How well do first-principles methods describe C20H10N2 (P-1)?

Volume
- calculated, DFT (LDA): 9.058 Å³/atom
- calculated, HSE06+D3(BJ): 10.08 Å³/atom
- calculated, PBEsol+D3: 9.435 Å³/atom
- calculated, PET-OMat-S+D3(BJ) (machine-learned potential): 9.731 Å³/atom
- calculated, PET-OMAD-S+D3(BJ) (machine-learned potential): 9.623 Å³/atom
- calculated, HSE06+D3: 10.28 Å³/atom
- calculated, r2SCAN+D3(BJ): 9.935 Å³/atom
- calculated, rVV10: 9.936 Å³/atom
- calculated, r2SCAN+D4: 9.873 Å³/atom
- measured: 10.24 Å³/atom (100 K, diffraction)